Compound & Space group & Case & Functional & Remark & Result & expt. \\
\hline
CdZr₂O₂ (102) surface & #139 & - & DFT-r2SCAN & - & surface energy 1.26 J/m2 & - \\
CaCo₂O₄ & #91 & - & DFT-r2SCAN & - & volume 10.4 Å³/atom & - \\
Ru₃Pt₃Ga & #166 & - & DFT-r2SCAN & - & formation energy -0.24 eV/atom & - \\
orthorhombic cesium perchlorate & - & - & DFT-HSE06 & - & theoretical band gap 7.74 eV & - \\
Ag2NiCl6 & C2/m & - & r2SCAN+U & - & magnetic moment 0.00 μB/atom & - \\
Ca₄P₂Te (211) surface & #122 & - & DFT-r2SCAN & - & surface energy 0.73 J/m2 & - \\
ZnNiSb₂O₅ & #1 & - & r2SCAN+U+rVV10 & - & largest atomic moment 1.65 μB; magnetisation 0.00 T; lead of parallel spins over the best other order -67 meV per magnetic atom & - \\
K2TlBi2F10 & Pmmm & - & DFT-r2SCAN & - & magnetic moment 0.00 μB/atom & - \\
KCo₃Ru₄O₁₂ & #204 & - & DFT-r2SCAN & - & density 6.60 g/cm³; energy above competing phases 53 meV/atom; cohesive energy 4.96 eV/atom; states at Fermi level 0.19 per eV per atom & - \\
MgCoS₂ & #122 & - & DFT-r2SCAN & - & theoretical band gap 1.45 eV & - \\
Fe₅Ta₃O₁₅ & #15 & - & DFT-r2SCAN & - & density 6.27 g/cm³; energy above competing phases 120 meV/atom; cohesive energy 6.11 eV/atom & - \\
ScSnF₇ & #74 & - & DFT-HSE06 & - & theoretical band gap 7.62 eV & - \\
Ti₅V₂MnC₈ & #139 & - & DFT-r2SCAN & the magnetic order is undecided & magnetic moment 0.14 μB/atom & - \\
La₆VN & #13 & - & DFT-r2SCAN & - & magnetic moment 0.00 μB/atom & - \\
GdBi₃O₆ & #8 & - & r2SCAN+rVV10 & the magnetic order is undecided & magnetic moment 0.00 μB/atom & - \\
CrMo2O6 & P21/c & - & r2SCAN+U & - & volume 10.9 Å³/atom & - \\
Fe₂PdSb₆ & #58 & - & r2SCAN+rVV10 & - & magnetic moment 0.00 μB/atom & - \\
Ba₃IrO₅ & #100 & - & DFT-r2SCAN & - & formation energy -2.25 eV/atom & - \\
orthorhombic perovskite barium zirconium sulfide & - & element: Ba & r2SCAN, harmonic & - & root-mean-square displacement of Ba along one axis at 298 K by r2SCAN 0.121 Å & - \\
CrMn₂Pd & #51 & - & DFT-r2SCAN & - & magnetic moment 0.00 μB/atom & - \\
CsTl₂Fe₃O₆ & #150 & - & r2SCAN+rVV10 & - & bulk modulus 65 GPa & - \\
RbMoO2 & R-3m & - & r2SCAN+U & - & shear modulus 58 GPa; Young's modulus 148 GPa & - \\
NaNb6Se8 & P-3 & - & DFT-r2SCAN & - & shear modulus 51 GPa; Young's modulus 126 GPa & - \\
SmAgUO₅ & #160 & - & DFT-r2SCAN & 4f moments left out & magnetic moment 0.00 μB/atom & - \\
MoSi2-type FeAl₂ & #139 & - & DFT-r2SCAN & - & formation energy -0.26 eV/atom & FeAl2 (P-1): formation enthalpy -81.46 kJ/mol (298 K) \\
AlB₃C₃ & #62 & - & DFT-r2SCAN & - & formation energy -0.07 eV/atom & - \\
LaNbF₇ & #14 & - & r2SCAN+rVV10 & - & magnetic moment 0.11 μB/atom & - \\
B2 MnZn & #221 & - & DFT-r2SCAN & - & volume 14.1 Å³/atom & volume 14.47 Å³/atom (diffraction) \\
HfZrCo4Si2 & P-6m2 & - & DFT-r2SCAN & - & formation energy -0.50 eV/atom & - \\
InV₂O₄ & #141 & - & r2SCAN+U & - & shear modulus 45 GPa; Young's modulus 126 GPa & - \\
CaCo₄N₄ & #87 & - & DFT-r2SCAN & - & magnetic moment 0.00 μB/atom & - \\
SrNbWO₆ & #38 & - & DFT-r2SCAN & - & formation energy -2.82 eV/atom & - \\